Simulation summary

Within SevenNet-l3i5 (machine-learned potential), Zr₃TaHf₂N₆ in R32, #155 is found to have a G_H of 133.0 GPa, an E_VRH of 343.6 GPa, an elastic stiffness c11 of 445.3 GPa, an elastic stiffness c12 of 181.9 GPa, an elastic stiffness c13 of 179.6 GPa and an elastic stiffness c33 of 504.2 GPa.

Within PBEsol, AuAgSe4 in P2/c (remark: without LO-TO splitting) is found to have a highest-frequency Γ mode without LO–TO splitting of 223 1/cm.

Within HSE06, MgHfPd2 in P4/mmm is found to have a formation enthalpy of -0.8 eV per atom.

Within optB88-vdW, CuPt₂W in Pmmm, #47 (using the WRh₂Cu cell parameters) is found to have a near-Fermi-level density of states (DOS, window half-width ≈ 0.2 eV) of 0.792 states/eV per atom and a mean Fermi velocity ⟨v_F⟩ of 3.751 10⁵ m/s.

Within PBEsol, Hf4CoMg in P4/mmm is found to have an atomic volume of 19 Å³ per atom.

NaCl-type sodium hydride was studied in LDA, where its atomic volume equals 13 Å³ per atom. As measured, it has a volume of 14.53 Å³/atom (diffraction).

Pd₂YMg₂ in I4/mmm, #139 (using the Mg₂YNi₂ cell parameters) was studied in r2SCAN, where its near-Fermi-level density of states (DOS, window half-width ≈ 0.2 eV) equals 0.455 states/eV per atom.

Within HISS, ZrTiV2O8 in P1 is found to have an atomic volume of 10 Å³ per atom.

Within PBEsol, YLi₃As₂ in P3̄m1, #164 is found to have a G_H of 49.04 GPa, an E_VRH of 114.8 GPa, an elastic stiffness c11 of 132.3 GPa, an elastic stiffness c12 of 23.51 GPa, an elastic stiffness c13 of 22.80 GPa and an elastic stiffness c33 of 120.8 GPa.

Within PBEsol, ordered Cs₀.₅KRb₀.₅AuP in Pm, #6 (+1% (001) biaxial strain) is found to have an atomic volume of 30 Å³ per atom.

Within r2SCAN, Zr2GaSb3 in P-4m2 (+1.2% shear strain between [100] and [001]) is found to have a mean NN distance of 2.913 Å, a minimum first-shell coordination distance d_min of Sb of 2.779 Å and a longest center-to-vertex distance in the Sb coordination polyhedron of 3.476 Å.

Within PBEsol, GaCsF₄ in P4/mmm, #123 is found to have an atomic volume of 16 Å³ per atom.

Within LDA, Cu2ZnI3Cl in Cm is found to have a formation enthalpy of -0.6 eV per atom.

AuBiS2 in R-3m (-1.5% biaxial strain in the (0001) plane) was studied in GLLB-SC, where its computed lowest direct band-gap energy E_dir equals 2.900 eV.

zinc(II) oxide in R3m, #160 was studied in LDA, where its atomic volume equals 11 Å³ per atom. In the lab, ZnO (P63mc) shows a volume of 11.90 Å³/atom (293 K, diffraction).

Within PBEsol, Ca2InNi2 in Immm (remark: without LO-TO splitting) is found to have a highest-frequency Γ mode without LO–TO splitting of 205 1/cm.

KAuC2 in P42/mmc (+2.4% biaxial strain in the (001) plane, other dimensions held) was studied in r2SCAN+rVV10, where its computed lowest direct band-gap energy E_dir equals 2.336 eV.

t-elemental selenium (ε = +3% along [0001], all other strain components zero) was studied in r2SCANh, where its computed lowest direct band-gap energy E_dir equals 1.447 eV. As measured, unstrained Se (P3221) has a smallest direct gap of 1.95 eV (at an unstated temperature).

Within PBEsol, Pd₂ZrO₆ in P3̄1m, #162 (-0.5% uniaxial deformation along [11̄00]) is found to have an E(ε) − E(0) of 0.179 meV atom⁻¹ and a uniaxial stress σ (positive in tension) of -1.023 GPa.

ScInAl2N4 in C2/m (+0.8% biaxial strain in the (100) plane) was studied in r2SCAN, where its a equals 10.19 Å, its cell length b equals 3.088 Å, its c lattice constant equals 5.302 Å, its density equals 5.452 g/cc, its mean NN distance equals 2.120 Å and its minimum first-shell coordination distance d_min of In equals 2.265 Å.

RuSc₂PbO₆ in R3, #146 ((0001) in-plane biaxial strain of +2%, no out-of-plane cell relaxation) was studied in PBEsol (remark: without LO-TO splitting), where its highest-frequency Γ mode without LO–TO splitting equals 588 1/cm.

Mg₂SrSb₂O₈ in R3̄, #148 was studied in AM05, where its computed lowest direct band-gap energy E_dir equals 2.158 eV.

Within PBEsol, NbCrBa₂O₆ in Fm3̄m, #225 (remark: not the ground state) is found to have a Poisson's ratio (Hill) of 0.244, a polycrystalline longitudinal sound velocity of 6.866 km s⁻¹, a S-wave velocity of the polycrystalline material of 3.994 km s⁻¹ and a Debye temperature from elastic constants of 564.9 K.

Au4Al3 in I4/mmm was studied in r2SCAN+SOC, where its atomic volume equals 16 Å³ per atom.